Q: What does SCAN give for monoclinic Pb2Nb2O3(SeO3)4 [C2/c]?
A: The atomic volume is 15.6 A^3/atom.
When Pb2Nb2O3(SeO3)4 (C2/c) is measured, the volume is 15.45 Å³/atom (293 K, diffraction).

Task: estimate the vdW-DF3-opt2 result for monoclinic K3Ta2AsS11 [Cc].
Answer: length of lattice vector a 14.275 Å, cell length b 12.328 Å, lattice parameter c 9.427 Å and beta 100.26 °